formula & space group & system & functional & result & experiment \\
\hline
α-quartz SiO2 & P3121 & - & rev-vdW-DF2 & volume 12.4 Å³ per atom & volume = 12.56 Å³/atom (diffraction) \\
Ba2LaNbO6 & C2/m, no. 12 & uniaxial strain ∥ [010]: -3% & r²SCAN & energy relative to the unstrained cell 7.109 meV/atom; uniaxial stress, positive in tension -4.552 GPa & - \\